First-principles data

tetragonal MnFe4Co4Ni in P4mm, -3% uniaxial strain along [110] by GAM → net magnetic moment μ 2.12 μ_B/atom
monoclinic Sr4BiBr5 in C2/m by mBEEF → computed smallest direct gap 1.779 eV
hexagonal CS2 in P63/mmc by rev-vdW-DF2 → DOS near E_F (about ±0.2 eV) 0.609 states/eV per atom, structural energy difference relative to the Pa-3 form 1344 meV per atom
monoclinic InAl2As2Sb in Cm by r2SCAN → longitudinal wave velocity of the polycrystalline aggregate 4.888 km s⁻¹, v_t (polycrystal) 2.769 km s⁻¹, elastic Debye temperature θ_D 306.9 K
Mn4PdPtNi4 in P4/m by r²SCAN+rVV10 → heat of formation -0.32 eV per atom
orthorhombic Nb3Ru6AlNi2 in Immm by r2SCAN → DOS near E_F (about ±0.4 eV) 1.044 states/eV per atom
trigonal WSi4C5 in P3m1 by PET-MAD-S 1.6 (machine-learned potential) → V/N 10.8 Å³ per atom
trigonal ordered In0.25Ga0.75As0.75Sb0.25 in P3m1, on the lattice of InGa3P3Sb by PBEsol → mean distance to the closest neighbouring atom 2.436 Å, mean distance d_avg of the 4 nearest atoms from the As site 2.462 Å
monoclinic RbNbCl6 in C2/m by r2SCAN → heat of formation -1.74 eV per atom
LaIrH6 in R-3m, on the lattice of LaCrH6 by HSE06 → computed band gap 3.48 eV
monoclinic SrAuSe2 in C2/m by PBEsol → average electron effective mass 0.17 m_e
rhombohedral C3H12GaN in R3m, at 8 GPa by r²SCAN+D4 → computed band gap 5.60 eV
tetragonal Pb2SnZr3O9 in P4/mmm by r2SCAN → heat of formation -2.65 eV per atom
orthorhombic CsUAuTe3 in Cmcm, +1.2% biaxial strain in the (010) plane by PBEsol+SOC → net magnetic moment μ 0.28 μ_B/atom
triclinic YBrClI in P-1 by LDA (remark: doubtful: it includes the strain energy of another functional's geometry) → heat of formation -2.18 eV per atom
orthorhombic TiNbRu2Co2 in Imm2, +2.25% biaxial strain in the (010) plane, other dimensions held by HSE12s → computed band gap 0.00 eV
triclinic TaMo4Se10 in P1, at 3 GPa by LDA → DOS near E_F (about ±0.4 eV) 0.321 states/eV per atom
orthorhombic ordered Si1.5Ge0.5C in Cmc21, +1% uniaxial strain along [100] by HSE06 → computed band gap 1.72 eV
α-MoB, +1% uniaxial strain along [001] by vdW-DF2 → V/N 11.0 Å³ per atom [measured: unstrained MoB (I41/amd): volume = 10.23 Å³/atom (diffraction)]
La2MnO4 in Fmmm by SOGGA (remark: doubtful: it includes the strain energy of another functional's geometry) → heat of formation -2.76 eV per atom
KRb5Au2Br4 in C2/m by PET-MAD-S 1.6 (machine-learned potential) → K_0 12 GPa
Fe3Co2Al3 in R3m, at 6 GPa by BEEF-vdW → computed band gap 0.00 eV
tetragonal TaMnPt6 in P4/mmm by r2SCAN (remark: without LO-TO splitting) → highest Γ-point phonon frequency 196 cm^-1
monoclinic LuInCl6 in C2/m by r²SCAN+D3(BJ) → V/N 27.5 Å³ per atom
tetragonal Pt6ZnSb in P4/mmm by LDA (VWN) → DOS near E_F (about ±0.2 eV) 0.542 states/eV per atom
tetragonal BaLaTi2N5 in P4/mmm, +1.5% uniaxial strain along [001] by PBEsol → V/N 14.0 Å³ per atom
tetragonal Pb3CdSSe3 in P4mm, +0.5% biaxial strain in the (001) plane by vdW-DF2 → E_strained − E_unstrained 0.405 meV per atom, avg. in-plane stress (+ = tension) 0.489 GPa
tetragonal Pd2C in I4/mcm by PBEsol → lowest zone-center optical phonon frequency (negative if imaginary) -237.1 cm^-1
tetragonal AuCu2Ag in I-4m2 by BEEF-vdW → V/N 15.6 Å³ per atom
LiAu2 in Fd-3m by SevenNet-0 (machine-learned potential) → lowest zone-center optical phonon frequency (negative if imaginary) 18.82 cm^-1
A15 Cr3Ir by GAM → heat of formation 0.14 eV per atom
tetragonal In4BiSe3 in I4/mmm by PBEsol (remark: without LO-TO splitting) → highest Γ-point phonon frequency 151 cm^-1